DFT results

PET-MAD-S 1.6+D3(BJ) (machine-learned potential) run on AtF3 (Cmcm) (remark: doubtful: it relaxed to a cell whose proportions differ from the given one's by over 8%) finished: lowest optical phonon frequency at Γ (imaginary shown as negative) = -89.69 cm^-1
r2SCAN meta-GGA run on Ga2Al2BP5 (R3m), +1% biaxial strain parallel to (10-10) finished: unit-cell parameter c = 46.71 Å, mass per unit volume = 3.144 g/cm³, ⟨d_NN⟩ = 2.249 Å, minimum first-shell distance around P = 1.984 Å, distance from phosphorus to the furthest atom in its first coordination sphere = 2.377 Å, out-of-plane strain ε_⊥ for the (10-10) orientation = -0.608 %
SG4 run on Zr2SiGeTeSe (Pmm2) (remark: doubtful: it relaxed to a cell whose proportions differ from the given one's by over 8%) finished: volume = 19.6 Å^3/atom
HISS run on Zr3Te2Se (R32) finished: shear modulus (VRH average) = 71.41 GPa, VRH-averaged elastic modulus E = 177.8 GPa, highest Γ-point phonon frequency of the simulation cell = 244.9 cm^-1, enthalpy of mixing ΔH_mix from the P-6m2 end members ZrTe and ZrSe = 47.15 meV/atom, Poisson's ratio (Hill) = 0.245, longitudinal sound speed in the polycrystalline material = 5.301 km s⁻¹
HISS run on CdIn4As4Se (R3m) finished: calculated VBM–CBM gap = 0.68 eV
HSE06 hybrid DFT run on BaHOBr (P63mc), cell parameters taken from SrHOBr finished: ⟨d_NN⟩ = 1.827 Å, average of the 3 shortest interatomic distances from the Ba site = 2.545 Å
DFT (PBEsol) run on CsRbHgF6 (P3m1) (remark: doubtful: the average over energy may be far from the value at the Fermi level itself, and can even change the other way) finished: electronic density of states near the Fermi level (within about 0.2 eV) = 1.042 states/eV per atom
DFT (PBEsol) run on W2NbIr (Ama2) finished: E_form = -0.16 eV atom⁻¹
r2SCAN meta-GGA run on Pb4ZnS5 (R-3m) (remark: without LO-TO splitting) finished: highest optical phonon frequency at Γ = 251 cm^-1
r2SCAN meta-GGA run on Pb4PtS4Se (R-3m) finished: E_form = -0.47 eV atom⁻¹
PET-OMAD-S (machine-learned potential) run on MgTiO3 (C2/m) finished: volume = 11.4 Å^3/atom [observed: MgTiO3 (R-3): volume = 10.26 Å³/atom (diffraction)]
HSE06 hybrid DFT run on ScAgGaSn (Pmmm) finished: volume = 19.6 Å^3/atom
r2SCAN meta-GGA run on K2HfBr6 (C2/m) finished: volume = 33.5 Å^3/atom
HSE06+D3(BJ) run on AgI (Cmme) (remark: without LO-TO splitting) finished: highest optical phonon frequency at Γ = 215 cm^-1 [observed: AgI (P63mc): highest zone-centre phonon = 112 cm⁻¹ (nanostructure, Raman scattering)]
HSE06 hybrid DFT run on Y6AlGaN2 (Fm-3m), +6.75% shear strain between [110] and [001] (remark: without LO-TO splitting) finished: highest optical phonon frequency at Γ = 441 cm^-1
HSE06 hybrid DFT run on Ba2SrHf2O7 (I4/mmm) finished: E_form = -3.31 eV atom⁻¹